Formula & Symmetry & System & Theory & Computed lowest direct bandgap [eV] & experiment \\
\hline
KAlTe2 & I4/mcm & (101) slab, 5.3 Å slab & HSE06@PBE & 3.132 & - \\
As2SSe2 & Cm & - & HSE06@PBE & 1.363 & - \\
beta-anhydrous magnesium chloride & P-3m1 & two-dimensional (2D) nanosheet, 1 layer thick & PW91 & 6.078 & bulk MgCl2 (R-3m): band gap = 9.2 eV \\
CaAl2Si2-type BaCd2As2 & P-3m1 & (10-11) surface, 10.6 Å film & HSE06 & 1.255 & bulk BaCd2As2 (P-3m1): band gap = 0.73 eV (powder, photoluminescence) \\